compound  symmetry  system  method  remark  atomic volume [Å³/atom]  lab value
Re₃B  Cmcm  -  r2SCAN meta-GGA  -  12.3  volume 12.21 Å³/atom (diffraction)
MgCdZn₂O₄  Pm  -  GGA-PBEsol  -  12.9  -
Mg₃CdO₄  Pm3̄m  ε_biax = +1% in the (110) plane  rev-vdW-DF2  -  10.9  -
Bi₂CoAlO₆  Pmm2  ε_biax = -2.4% in the (001) plane  rev-vdW-DF2  not the ground state  12.4  -
Ba₂TiSnO₆  P4/mmm  -  SevenNet-0 (machine-learned potential)  -  13.9  -
Li₂H₆SeSO₁₀  P1  ε_biax = +1.6% in the (010) plane  r2SCAN+D3(BJ)-ATM  doubtful: this method may have relaxed the cell to another structure than the given one  9.6  -
NbN  I4₁md  -  GGA-PBE  -  10.9  NbN (Fm-3m): volume 10.52 Å³/atom (diffraction)
Ru₂RhNiAl₄  R3̄m  -  PET-OMat-S (machine-learned potential)  -  13.1  -